ordered W₀.₅Mo₀.₅Se₂ (P6̄m2, no. 187), neutral antisite W on the Mo sublattice (WMo), 24-atom cell by PBE0 → calculated largest eigenvalue gap in the neighborhood of the Fermi level 2.039 eV, calculated energy gap between occupied and unoccupied states 2.039 eV [experiment: W0.5Mo0.5Se2 (monolayer, P63/mmc): optical gap 1.63 eV (monolayer, 12 K, photoluminescence)]
ordered In₀.₂₅Ga₀.₅Al₀.₂₅Sb (Pmm2, no. 25), neutral antisite In on the Ga sublattice (InGa) (site 2 of 2), 32-atom cell by PBE0 → calculated largest eigenvalue gap in the neighborhood of the Fermi level 1.543 eV, calculated energy gap between occupied and unoccupied states 1.543 eV
Hg₂Cd₄S₅Se (Cm, no. 8), S-site Te (TeS) (site 1 of 5), 1 in 15 by PBEsol → calculated largest eigenvalue gap in the neighborhood of the Fermi level 0.249 eV, calculated energy gap between occupied and unoccupied states 0.249 eV
LaAgO2 (P63/mmc) by r2SCAN+D4 → calculated largest eigenvalue gap in the neighborhood of the Fermi level 3.337 eV, calculated energy gap between occupied and unoccupied states 3.337 eV
GeSi₂N₄ (Pm, no. 6), neutral Ge-site vacancy (VGe) (site 2 of 2), 28-atom cell by mBJ → calculated largest eigenvalue gap in the neighborhood of the Fermi level 1.836 eV, calculated energy gap between occupied and unoccupied states 0.639 eV
Na₂H₆SeSO₁₀ (P1, no. 1), neutral S interstitial (Sᵢ), 40-atom cell by MS2 → calculated largest eigenvalue gap in the neighborhood of the Fermi level 3.180 eV, calculated energy gap between occupied and unoccupied states 3.180 eV
IrCoCl₆, sheet by PBE → calculated largest eigenvalue gap in the neighborhood of the Fermi level 0.989 eV, calculated energy gap between occupied and unoccupied states 0.989 eV
GaAl5N6 (P31m), O substituting for N (site 2 of 3), 1 in 18 by HSE06 → calculated largest eigenvalue gap in the neighborhood of the Fermi level 3.369 eV, calculated energy gap between occupied and unoccupied states 0.955 eV, total magnetization of the cell 0.981 μB, largest local spin magnetic moment μ_spin 0.278 μB
wolframite-type WZnO₄, neutral O interstitial (Oᵢ), 24-atom cell by HSE06@PBE → calculated largest eigenvalue gap in the neighborhood of the Fermi level 4.292 eV, calculated energy gap between occupied and unoccupied states 4.292 eV
ordered GaTe₀.₇₅S₀.₂₅ (P3m1, no. 156), neutral antisite Te on the S sublattice (TeS), under -2% of biaxial strain in the (0001) plane, 32-atom cell by r2SCAN → calculated largest eigenvalue gap in the neighborhood of the Fermi level 0.590 eV, calculated energy gap between occupied and unoccupied states 0.590 eV
ordered Cd₀.₅Zn₀.₅S₀.₅Se₀.₅ (P3m1, no. 156) by PBEsol → calculated largest eigenvalue gap in the neighborhood of the Fermi level 1.117 eV, calculated energy gap between occupied and unoccupied states 1.117 eV [experiment: Cd0.5Zn0.5S0.5Se0.5 (wurtzite, P63mc): band gap 2.45 eV (film, 300 K, optical transmission)]
M-type TaLuO₄ (C2/c, no. 15), Ta-site W (WTa), 1 in 4 by HSE06@PBE → calculated largest eigenvalue gap in the neighborhood of the Fermi level 3.411 eV, calculated energy gap between occupied and unoccupied states 1.600 eV, total magnetization of the cell 1 μB, largest local spin magnetic moment μ_spin 0.669 μB
Cu6As2P3Br3 (R3) by PBEsol → calculated largest eigenvalue gap in the neighborhood of the Fermi level 0.527 eV, calculated energy gap between occupied and unoccupied states 0.527 eV
ordered InTe₀.₅Se₀.₅ (P1, no. 1), neutral Te-site vacancy (VTe) (site 2 of 4), 32-atom cell by PBE0@PBE → calculated largest eigenvalue gap in the neighborhood of the Fermi level 1.554 eV, calculated energy gap between occupied and unoccupied states 1.554 eV
ordered W₀.₅Mo₀.₅Se₁.₇₅Te₀.₂₅ (P3m1, no. 156), neutral antisite W on the Mo sublattice (WMo) (next to 3 Se and 3 Te), 36-atom cell by HSE06@PBE → calculated largest eigenvalue gap in the neighborhood of the Fermi level 1.105 eV, calculated energy gap between occupied and unoccupied states 1.105 eV
ordered InSe₀.₇₅S₀.₂₅ (P3m1, no. 156) by HSE03 → calculated largest eigenvalue gap in the neighborhood of the Fermi level 1.078 eV, calculated energy gap between occupied and unoccupied states 1.078 eV
ZrO₂ (P4₂/nmc, no. 137), Zr-site Ta (TaZr), 25% Ta by PBEsol (remark: doubtful: the moment doesn't fit the electron count, so bands are partly filled on this k-mesh) → calculated largest eigenvalue gap in the neighborhood of the Fermi level 3.709 eV, calculated energy gap between occupied and unoccupied states 0.000 eV [experiment: undoped ZrO2 (tetragonal, P42/nmc): band gap 5.8 eV]
Li16I15Br (Im-3m) by HSE06@PBE → calculated largest eigenvalue gap in the neighborhood of the Fermi level 5.157 eV, calculated energy gap between occupied and unoccupied states 5.157 eV
ordered W₀.₇₅Mo₀.₂₅Se₂ (P6̄m2, no. 187) by HSE06@PBE → calculated largest eigenvalue gap in the neighborhood of the Fermi level 1.244 eV, calculated energy gap between occupied and unoccupied states 1.244 eV
ordered Sc₀.₁₂₅Al₀.₈₇₅N (Pm, no. 6), neutral antisite Sc on the Al sublattice (ScAl) (site 4 of 7), 32-atom cell by PBEsol0 → calculated largest eigenvalue gap in the neighborhood of the Fermi level 5.888 eV, calculated energy gap between occupied and unoccupied states 5.888 eV
kalsilite (KAlSiO4) (P63) by PBE → calculated largest eigenvalue gap in the neighborhood of the Fermi level 4.649 eV, calculated energy gap between occupied and unoccupied states 4.649 eV
InGa3Se3S (P3m1), neutral S-on-Se antisite (site 1 of 3), 32-atom cell by r2SCAN0 → calculated largest eigenvalue gap in the neighborhood of the Fermi level 2.592 eV, calculated energy gap between occupied and unoccupied states 2.592 eV
Cs2MnTe2 (C2/c), Cu substituting for Mn, 1 in 6 by r2SCAN0 → calculated largest eigenvalue gap in the neighborhood of the Fermi level 2.066 eV, calculated energy gap between occupied and unoccupied states 1.570 eV, total magnetization of the cell 4 μB, largest local spin magnetic moment μ_spin 4.502 μB
ordered GaSe₀.₆₂₅S₀.₃₇₅ (P3m1, no. 156), neutral antisite Se on the S sublattice (SeS) (site 1 of 3), 48-atom cell by rVV10 → calculated largest eigenvalue gap in the neighborhood of the Fermi level 0.495 eV, calculated energy gap between occupied and unoccupied states 0.495 eV
KYS2 (R-3m) by HSE06 → calculated largest eigenvalue gap in the neighborhood of the Fermi level 3.381 eV, calculated energy gap between occupied and unoccupied states 3.381 eV [experiment: KYS2 (R-3m): band gap 4.01 eV (doped, band edge in photoluminescence excitation)]
cotunnite-type CaH2 (Pnma), neutral H vacancy (4-fold site), 24-atom cell by PBE0 (remark: doubtful) → calculated largest eigenvalue gap in the neighborhood of the Fermi level 2.364 eV, calculated energy gap between occupied and unoccupied states 2.188 eV, total magnetization of the cell 1 μB, largest local spin magnetic moment μ_spin 0.058 μB
ordered PbZr₀.₅Ti₀.₅O₃ (Pmm2, no. 25), O-site P (PO) (next to 2 Zr), 8.33% P by PBE → calculated largest eigenvalue gap in the neighborhood of the Fermi level 0.944 eV, calculated energy gap between occupied and unoccupied states 0.000 eV
ordered Hf₀.₅Zr₀.₂₅Ti₀.₂₅O₂ (Pm, no. 6), neutral O-site vacancy (VO) (next to 3 Hf and 1 Zr), 24-atom cell by PBEsol → calculated largest eigenvalue gap in the neighborhood of the Fermi level 2.242 eV, calculated energy gap between occupied and unoccupied states 0.469 eV
LuCsS₂ (P6₃/mmc, no. 194), neutral Lu-site vacancy (VLu), 32-atom cell by PBE (remark: doubtful) → calculated largest eigenvalue gap in the neighborhood of the Fermi level 1.814 eV
In2GaP2As (P3m1), Ge substituting for As, 1 in 4 by HSEsol → calculated largest eigenvalue gap in the neighborhood of the Fermi level 0.712 eV, calculated energy gap between occupied and unoccupied states 0.000 eV
AlGa₂AsSb₂ (Imm2, no. 44), neutral antisite Sb on the As sublattice (SbAs), 30-atom cell by HSE06@PBE → calculated largest eigenvalue gap in the neighborhood of the Fermi level 0.745 eV, calculated energy gap between occupied and unoccupied states 0.745 eV
8H-SiC (P63mc), Ga substituting for Si (site 3 of 4), 12.5% Ga by GFN1-xTB (tight binding) → calculated largest eigenvalue gap in the neighborhood of the Fermi level 1.579 eV, calculated energy gap between occupied and unoccupied states 0.000 eV [experiment: undoped SiC (8H, P63mc): band gap 2.86 eV (indirect, exciton gap)]